Computed values

| crystal | symmetry | system | functional | remark | result | lab value |
|---|---|---|---|---|---|---|
| Zr₃Ti₄NiSi₈ | Pm | neutral native nickel interstitial, 32 atoms/cell | r2SCAN+rVV10 | doubtful: the average over energy may be far from the value at the Fermi level itself, and can even change the other way | density of electronic states g(E) within roughly 0.4 eV on either side of the Fermi level 0.413 states/eV per atom | - |
| HfPtNiZn | F-43m | Ti substituting for Hf, 25% Ti | DFT-LDA | - | density of electronic states g(E) within roughly 0.4 eV on either side of the Fermi level 0.604 states/eV per atom | - |
| NbPt2Pd6 | C2/m | - | r2SCAN meta-GGA | - | minimum atomic pair distance r_min 2.724 Å | - |
| Pt | I4/mmm | - | HSE06 hybrid DFT | - | density of electronic states g(E) within roughly 0.4 eV on either side of the Fermi level 0.880 states/eV per atom | - |
| VIr₃ | P6₃/mmc | - | r2SCAN+SOC | - | mean atomic volume 14 Å³ per atom | VIr3 (Pm-3m): volume = 13.83 Å³/atom (diffraction) |
| Ga₂SiSe | I4̄2d | - | HSE06 hybrid DFT | - | computed band gap 1.8 eV | - |
| TaPd3 | P63/mmc | (10-11) surface, 13.2 Å film | r2SCAN+SOC | - | density of electronic states g(E) within roughly 0.2 eV on either side of the Fermi level 0.476 states/eV per atom | - |
| W | - | aluminum substitutional, 1 out of 32 | DFT (PBEsol) | - | density of electronic states g(E) within roughly 0.4 eV on either side of the Fermi level 0.428 states/eV per atom | - |
| CdF₂(110) surface | P4₂/mnm | 14.5 Å slab | r2SCAN meta-GGA | - | EA 5.3 eV | CdF2 (fluorite, Fm-3m): electron affinity = 4 eV (single crystal, photoemission yield) |
| V₂Mo₃Cr₄(101̄0) surface | P3̄m1 | 14.5 Å slab | HSE06 hybrid DFT | doubtful: it includes the strain energy of another functional's geometry | surface energy γ 3.5 J/m² | - |
| Fe₃Co₂Ni₂ | R3m | - | MEAM (force field) | - | shear modulus (VRH average) 69.59 GPa; Young's modulus (Voigt–Reuss–Hill average) 186.6 GPa; stiffness matrix element C11 307.0 GPa; stiffness matrix element C12 143.8 GPa; stiffness matrix element C13 131.5 GPa; stiffness matrix element C33 327.6 GPa | - |
| TiSn₃S₂Se₆ | P3m1 | neutral selenium antisite on the sulfur site (site 2 of 2), 36 atoms/cell | HISS | - | computed maximum gap around the Fermi energy 1.063 eV; computed electronic gap between occupied and empty levels 1.063 eV | - |
| Cu₂SnS₃ | Fdd2 | - | HSE06 hybrid DFT | doubtful: it includes the strain energy of another functional's geometry | ΔE_f -0.4 eV atom⁻¹ | Cu2SnS3 (phase not stated): formation enthalpy = -263.79 kJ/mol, or -0.45567 eV/atom (298 K, from measured reaction enthalpy plus reference data) |
| PbCdSnTe3 | Imm2 | - | HSE06 hybrid DFT | - | computed band gap 0.0 eV | - |
| Pd₄AuSn(010) surface | C2/m | 7.9 Å slab | HSE06 hybrid DFT | - | density of electronic states g(E) within roughly 0.2 eV on either side of the Fermi level 0.371 states/eV per atom | - |
| MoP | P3m1 | tungsten-for-molybdenum substitution, 1 out of 18 | TM | doubtful: it includes the strain energy of another functional's geometry | energy of substitution 0.5 eV | - |